How well do first-principles methods describe KSrBe2(BO3)2F (P63/m)?

Volume
- calculated, r2SCAN: 11.43 Å³/atom
- expt.: 11.38 Å³/atom (293 K, diffraction)